First-principles data

Q: What does PBE0 give for HgMgSeTe in Pmm2, no. 25?
A: The calculated electronic band gap is 1.76 eV.

Q: What does HSE06@PBE give for ordered WSe1.75Te0.25 in Cm, no. 8 (uniaxial strain ε = +1.6% along [010])?
A: The calculated electronic band gap is 1.22 eV.

Q: What does PBEsol give for BiNbSe4 in Cmmm, no. 65 (remark: doubtful)?
A: The density of states N(E) averaged over approximately EF ± 0.2 eV is 0.275 states/eV per atom.

Q: What does MACE-MPA-0 (machine-learned potential) give for ordered Ca2Sb0.5As0.5 in I4mm, no. 107?
A: The wavenumber of the lowest-lying optical phonon at the Brillouin zone centre (negative if imaginary) is 73.86 cm⁻¹.

Q: What does PBE+D3 give for GaBP2 in R3m, no. 160?
A: The atomic volume is 15.9 Å3/atom.

Task: estimate the r2SCAN result for Ag (at 6 GPa).
Answer: density of states N(E) averaged over approximately EF ± 0.2 eV 0.248 states/eV per atom and mean Fermi speed 14.98 10⁵ m/s

Q: What does PBE give for MoNbCN in R3m, no. 160 (at 12 GPa)?
A: The density of states N(E) averaged over approximately EF ± 0.2 eV is 0.384 states/eV per atom and the mean Fermi speed is 5.373 10⁵ m/s.

Experimentally, LaRu3Si2 (P63/m) has a volume of 16.55 Å³/atom (diffraction).
Task: estimate the SevenNet-l3i5 (machine-learned potential) result for LaRu3Si2 in P6/mmm, no. 191.
Answer: atomic volume 16.9 Å3/atom